Task: estimate the HSE06@PBE result for the (11-20) surface of NaInF4 (R-3m) (5.8 Å film).
Answer: valence band maximum below the vacuum level 10.78 eV

Q: What does DFT-PBE give for HfSiO$_{4}$(010) surface (Cmmm) (d$_{slab}$ = 9.8 Å)?
A: The valence band maximum below the vacuum level is 6.91 eV.

Q: What does WC give for MgZnO$_{2}$(11$\bar{2}$0) surface (R3m) (d$_{slab}$ = 6.5 Å)?
A: The valence band maximum below the vacuum level is 5.68 eV.

In the lab, CuInSe2 (I-42d) shows an ionisation energy of 5.65 eV (single crystal, (011) face, photoelectron spectroscopy).
Q: What does DFT-PBE give for the (110) surface of chalcopyrite CuInSe2 (I-42d) (4.1 Å film)?
A: The valence band maximum below the vacuum level is 5.26 eV.